According to HSE06+D3, a neutral Zr antisite on the Hf site (Zr_Hf) in ZrHfS2Se2 in P21/m (24-atom supercell) has a calculated widest gap near the Fermi level of 1.329 eV and a calculated gap between filled and empty levels of 1.329 eV.

According to HSE06 hybrid DFT, a C substitutional on N (C_N) (site 4 of 4) in ScYN2 in Cmmm (substitution level 1/24) (remark: doubtful: the k-mesh, or the interpolation on it, may be too coarse) has a calculated widest gap near the Fermi level of 0.682 eV.

At the HSE06 hybrid DFT level, F substituting for O (site 2 of 3) in AgInSe2O8 in C2/m (1 in 32) shows a calculated widest gap near the Fermi level of 1.607 eV, a calculated gap between filled and empty levels of 1.560 eV, a net spin moment of the cell of 1 μB and a largest spin moment on one atom of 0.446 μB.

According to r²SCAN+rVV10, a neutral vanadium antisite on the Cr site in GaCrV2O6 in R3 (40-atom supercell) has a calculated widest gap near the Fermi level of 0.247 eV and a calculated gap between filled and empty levels of 0.247 eV.

According to HSE06 hybrid DFT, InMoMg2O6 in R3 has a calculated widest gap near the Fermi level of 2.002 eV, a calculated gap between filled and empty levels of 1.407 eV and a largest spin moment on one atom of 0.832 μB.

At the DD-PBE0 level, a neutral vacancy on the O sublattice (V_O) in NbOCl2Br in C2 (30-atom supercell) shows a calculated widest gap near the Fermi level of 1.719 eV, a calculated gap between filled and empty levels of 1.061 eV, a net spin moment of the cell of 2 μB and a largest spin moment on one atom of 0.434 μB.

According to ωB97X, Ca2Ni2OF11 in P1 (far pair) has a calculated widest gap near the Fermi level of 8.235 eV, a calculated gap between filled and empty levels of 8.235 eV, a net spin moment of the cell of 2 μB and a largest spin moment on one atom of 0.961 μB.

According to WC, InAsS4 in I-4 has a calculated widest gap near the Fermi level of 1.865 eV and a calculated gap between filled and empty levels of 1.865 eV.

At the HSE06 hybrid DFT level, a neutral Ga antisite on the Al site (Ga_Al) (site 1 of 3) in Al3GaInP5 in Cm (30-atom supercell) shows a calculated widest gap near the Fermi level of 1.851 eV and a calculated gap between filled and empty levels of 1.851 eV.

According to HSE06 hybrid DFT, RuBa2N2 in I4/mmm has a calculated widest gap near the Fermi level of 0.297 eV and a calculated gap between filled and empty levels of 0.297 eV.

According to TASK, Hf2ZrTiO8 in C2/m has a calculated widest gap near the Fermi level of 3.516 eV and a calculated gap between filled and empty levels of 3.516 eV.

At the r2SCAN meta-GGA level, chalcopyrite zinc tin nitride in I-42d shows a calculated widest gap near the Fermi level of 0.391 eV and a calculated gap between filled and empty levels of 0.391 eV.

At the r2SCAN meta-GGA level, the neutral W self-interstitial (W_i) in W2NbVO10 in P4mm (28-atom supercell) shows a calculated widest gap near the Fermi level of 0.704 eV and a calculated gap between filled and empty levels of 0.095 eV.

At the HISS level, a Se substitutional on S (Se_S) in CdAuKS2 in P2/c (substitution level 1/12) shows a calculated widest gap near the Fermi level of 3.311 eV and a calculated gap between filled and empty levels of 3.311 eV.

At the DFT-LDA level, a Te substitutional on As (Te_As) (site 1 of 2) in Ga3P2As in Pm (x_Te = 25%) shows a calculated widest gap near the Fermi level of 0.976 eV and a calculated gap between filled and empty levels of 0.000 eV.

According to r2SCAN meta-GGA, a Gd substitutional on Ca (Gd_Ca) in orthorhombic calcium zirconate (substitution level 1/8) has a calculated widest gap near the Fermi level of 4.524 eV and a calculated gap between filled and empty levels of 0.000 eV.

At the HSE06 hybrid DFT level, a neutral Al vacancy (site 1 of 2) in AlH3 in Cmcm (72-atom cell) shows a calculated widest gap near the Fermi level of 3.590 eV and a calculated gap between filled and empty levels of 0.000 eV. In the lab, undoped AlH3 (R-3c) shows an optical gap of 3.72 eV (powder, UV-vis diffuse reflectance absorption edge).

According to GGA-PBEsol, Al6PAs5 in C2 has a calculated widest gap near the Fermi level of 1.265 eV and a calculated gap between filled and empty levels of 1.265 eV.

According to HSEsol, an In substitutional on vanadium (In_V) in monazite-type lanthanum vanadate (x_In = 25%) has a calculated widest gap near the Fermi level of 2.483 eV, a calculated gap between filled and empty levels of 2.483 eV, a net spin moment of the cell of 2 μB and a largest spin moment on one atom of 0.809 μB. Measurements on LaVO4 (P21/c) find an optical gap of 3.4 eV (roughly, from a Tauc plot that assumes an indirect gap, at room temperature, by diffuse reflectance, on a polycrystal).

At the HSE06 hybrid DFT level, In2Ga14AsP15 in Pm shows a calculated widest gap near the Fermi level of 2.123 eV and a calculated gap between filled and empty levels of 2.123 eV.

At the r²SCAN+rVV10 level, a Cu substitutional on Ge (Cu_Ge) in germanium diselenide in I-42d (substitution level 1/10) shows a calculated widest gap near the Fermi level of 1.269 eV and a calculated gap between filled and empty levels of 0.000 eV. In experiments on undoped GeSe2 (P21/c), the band gap is 2.74 eV (at an unstated temperature).

At the HSE06 hybrid DFT level, In3PAs2 in P3m1 shows a calculated widest gap near the Fermi level of 0.664 eV and a calculated gap between filled and empty levels of 0.664 eV. Experiment gives In3PAs2 (alloy, F-43m) a band gap of 0.7 eV (0 K, transmission edge and photoluminescence).

According to HSE06 hybrid DFT, a Fe substitutional on Ga (Fe_Ga) (site 3 of 5) in Ga7BAs4Sb4 in Amm2 (substitution level 1/14) (remark: doubtful: the moment doesn't fit the electron count, so bands are partly filled on this k-mesh) has a calculated widest gap near the Fermi level of 0.573 eV, a calculated gap between filled and empty levels of 0.000 eV, a net spin moment of the cell of 3.251 μB and a largest spin moment on one atom of 3.355 μB.

At the r²SCAN+rVV10 level, a Cd substitutional on Li (Cd_Li) (site 2 of 2) in defect antifluorite CoLi6O4 (substitution level 1/24) shows a calculated widest gap near the Fermi level of 0.698 eV and a calculated gap between filled and empty levels of 0.457 eV.